- ZrTiNbN3 in P3m1: optB88-vdW computed bandgap energy 0.00 eV
- VFe in P21/m: LDA (remark: not the ground state) total magnetic moment per atom 0.63 Bohr magnetons per atom [measured: VFe (Pm-3m): net moment = 0.41 μB/atom (roughly)]
- RbO2Cl in Cmcm, (001) biaxial strain, ε_∥ = +1%, ε_⊥ = 0: PBEsol one-third of the trace of the high-frequency dielectric tensor 2.554, directionally averaged long-wavelength refractive index 1.598
- BaTiMnBi2O in Pmmm: PBEsol (remark: doubtful: it relaxed to a cell whose proportions differ from the given one's by over 8%; without LO-TO splitting) highest optical phonon frequency at Γ 460 cm-1
- Y2La2O in P4/mmm, constrained to the Y2Sc2O lattice: AM05 mean density of states in a window of roughly ±0.2 eV centred on E_F 0.926 states/eV per atom
- berndtite (SnS2) in P-3m1, uniaxial [1-100] strain of -3%: r²SCAN+D3(BJ) unit-cell edge length a 3.584 angstrom, unit cell dimension c 5.991 angstrom, ρ_calc 4.470 g/cm3, average nearest-neighbor distance 2.531 angstrom, shortest bond length from S to its first coordination sphere 2.531 angstrom, longest S–neighbour distance in the first coordination sphere 2.572 angstrom [measured: unstrained SnS2 (CdI2 type, P-3m1): a = 3.644 Å (single crystal); unstrained SnS2 (berndtite, P-3m1): density = 4.5 g/cm³ (synthetic)]
- Ir5Al3 in Cmmm: PBEsol mean density of states in a window of roughly ±0.2 eV centred on E_F 0.767 states/eV per atom
- Pt3Ni2Cd in P4/mmm: r²SCAN mean density of states in a window of roughly ±0.2 eV centred on E_F 0.754 states/eV per atom, spin polarization P close to the Fermi level -58.86 %, largest single-site spin moment (m_max) 0.979 μB
- rock-salt CrC, biaxially strained by +0.8% in the (110) plane: PET-OMat-S (machine-learned potential) atomic volume 8.5 Å3/atom
- HfZr3O in Pm-3m: PBEsol (remark: without LO-TO splitting) highest optical phonon frequency at Γ 478 cm-1
- Li2CdSiSe4 in I-4, uniaxial [100] strain of -2.4%: r²SCAN50 computed lowest direct band-gap energy E_dir 5.860 eV
- Co3Pt6Ni2Pd in P-1: HSE06 mean density of states in a window of roughly ±0.4 eV centred on E_F 0.325 states/eV per atom, spin polarization P close to the Fermi level -9.43 %, largest single-site spin moment (m_max) 2.347 μB
- Rh3PtAl4 in Pmmm: HSE06 lowest zone-centre optic mode frequency (negative when imaginary) 96.92 cm-1
- ordered Cd0.25Zn0.75O in R3m: PBEsol lowest zone-centre optic mode frequency (negative when imaginary) 40.76 cm-1, direction-averaged lattice contribution to the thermal conductivity at 300 K 11.24 W m⁻¹ K⁻¹, in-plane (⊥ c) lattice thermal conductivity at 300 K 14.05 W m⁻¹ K⁻¹, isotopically pure lattice thermal conductivity κ_pure at 300 K, averaged over x, y and z 11.93 W m⁻¹ K⁻¹
- In4Al2AsSb5 in P3m1, biaxially strained by -1% in the (0001) plane: PET-OMat-S (machine-learned potential) (remark: without LO-TO splitting) highest optical phonon frequency at Γ 305 cm-1
- CdHgVO4 in Cm: HSE06 formation energy per atom -1.47 eV/atom
- HfZr3V4Sn4 in Amm2: SevenNet-0 (machine-learned potential) (remark: doubtful: it relaxed to a cell whose proportions differ from the given one's by over 8%) transverse elastic wave velocity in the polycrystal 1.755 km s⁻¹, Debye temperature Θ_D from the average sound velocity 215.5 K
- ordered In0.5Ga0.5Te in P4/mmm: PBEsol phonon-limited in-plane resistivity ρ_ab at 300 K 25.34 μΩ-cm, c-axis ρ_e-ph at 300 K 23.07 μΩ-cm, electron-phonon coupling parameter 0.811, electron mean free path at 300 K 6.325 nm
- BAl2P2As in P3m1: PBEsol compression modulus 92 GPa
- Mg2HgZn2S5 in R3m, constrained to the Mg2HgZn2Se5 lattice: r²SCAN (remark: without LO-TO splitting) highest optical phonon frequency at Γ 331 cm-1
- Al2Ga2PAs2Sb in P1: HSE06 atomic volume 23.7 Å3/atom
- CoCu4Sn in F-43m: PET-OMat-S (machine-learned potential) (remark: not the ground state) speed of sound (longitudinal, polycrystalline) 4.269 km s⁻¹, transverse elastic wave velocity in the polycrystal 1.937 km s⁻¹, Debye temperature Θ_D from the average sound velocity 272.7 K
- Sn5Pb3O12 in P1: r²SCAN+rVV10 formation energy per atom -1.39 eV/atom
- Li5NBr2 in Immm, pressurized to 8 GPa: PBEsol lowest zone-centre optic mode frequency (negative when imaginary) 98.06 cm-1, one-third of the trace of the high-frequency dielectric tensor 4.183, directionally averaged long-wavelength refractive index 2.045